Simulation summary

Crystal, Symmetry, Case, Method, Remark, Result, experiment
AlGaSeO6, "P-42_1m, no. 113", -, PET-MAD-S 1.6 (machine-learned potential), -, bulk modulus B_0 220 GPa, -
Au2LiH6, "P321, no. 150", -, revPBE, -, N(E) within ~0.2 eV of E_F 0.110 states/eV per atom, -
CrLaO2S, "P4/mmm, no. 123", on the lattice of LaTiO2S, RPBE, -, N(E) within ~0.2 eV of E_F 0.446 states/eV per atom; spin polarization near E_F 91.19 %; largest single-site spin moment (m_max) 2.725 Bohr magnetons, -
ordered Hf0.5Zr0.5SiO4, "I-4m2, no. 119", -3% biaxial strain in the (110) plane, PBE, -, m_h* (harmonic average over directions) 2.248 m_e, -
Pb6O, "P-31c, no. 163", -3% biaxial strain in the (0001) plane, PW91, -, N(E) within ~0.4 eV of E_F 0.426 states/eV per atom, -
ZrCaNa2O4, "P1, no. 1", -, MACE-MPA-0+D3(BJ) (machine-learned potential), -, Hill shear modulus 61.08 GPa; Hill-averaged Young's modulus 149.5 GPa; highest Gamma-point phonon wavenumber of the calculated cell 601.5 cm⁻¹; ΔE relative to the C2/m configuration 5.603 meV/atom, -
SnSi2Ge3, "C222, no. 21", -1% biaxial strain in the (001) plane, GFN1-xTB (tight binding), -, average volume per atom 24 Å3/atom, -
FeLa2NaO6, "R-3, no. 148", +1% biaxial strain in the (11-20) plane, LAK, -, m_h* (harmonic average over directions) 3.525 m_e; largest single-site spin moment (m_max) 2.700 Bohr magnetons, -
GaScP2O8, "P-4, no. 81", -2% biaxial strain in the (001) plane, PBEsol, doubtful, m_h* (harmonic average over directions) 5.785 m_e, -
ordered In0.75Ga0.25Se, "I422, no. 97", -, r2SCAN, doubtful: it includes the strain energy of another functional's geometry, formation energy -0.5 eV per atom, -
zinc-blende GeC, -, +1.2% uniaxial strain along [111], GFN1-xTB (tight binding), without LO-TO splitting, highest-frequency Γ mode without LO–TO splitting 598 cm⁻¹, -
spinel Ga2ZnO4, "Fd-3m, no. 227", +2.4% uniaxial strain along [111], PET-MAD-S 1.6 (machine-learned potential), -, E_strain 5.209 meV/atom; applied uniaxial stress (σ > 0 for tension) 6.853 GPa, -
TaPO5, C2/c, -, mBJ, "doubtful: the k-points may have missed a band edge, or a crossing of bands", calculated band-gap energy 5.0 eV, -
WSi2, "P6/mmm, no. 191", -, PBE, doubtful: it includes the strain energy of another functional's geometry, energy per atom referenced to the MoSi2-type structure 685.1 meV/atom, -
HfTiO4, I-4m2, -2% biaxial strain in the (100) plane, PBE, -, E_strain 10.72 meV/atom; direction-averaged in-plane stress σ_ip (positive for tension) -6.753 GPa, -
ReMoS4, -, "2D slab, -2.4% biaxial strain in its plane", MACE-MPA-0 (machine-learned potential), -, E_strain 22.65 meV/atom; mean in-plane stress (σ_xx + σ_yy)/2 (negative in compression) -5.168 N/m, -
Y2LuScO6, P3m1, -, PBE, -, average volume per atom 13 Å3/atom, -
face-centered cubic Sn, -, -, rVV10, -, N(E) within ~0.4 eV of E_F 0.557 states/eV per atom; energy referenced to the white-tin (A5) structure 19.33 meV/atom, -
MoTiHf2C4, "C2/m, no. 12", -1.5% uniaxial strain along [010], PET-OMAD-S (machine-learned potential), -, average volume per atom 11 Å3/atom, -
D022 Al3Ta, -, -1% uniaxial strain along [110], PET-OMat-S (machine-learned potential), without LO-TO splitting, highest-frequency Γ mode without LO–TO splitting 365 cm⁻¹, -
rock-salt LaTe, "Fm-3m, no. 225", -, vdW-DF-cx, -, average volume per atom 33 Å3/atom, volume 33.22 Å³/atom (diffraction)
GaAg3O3, "R32, no. 155", -, PBEsol, -, N(E) within ~0.2 eV of E_F 0.589 states/eV per atom, -
FeMnCaP2, "I-4m2, no. 119", +2% biaxial strain in the (001) plane, PBEsol, -, (001) out-of-plane strain -1.712 %, -
GeSb2Se4, -, "sheet, -2% uniaxial strain in its plane, at right angles to a shortest lattice vector", HSEsol, doubtful, CBM depth below vacuum 4.7 eV, -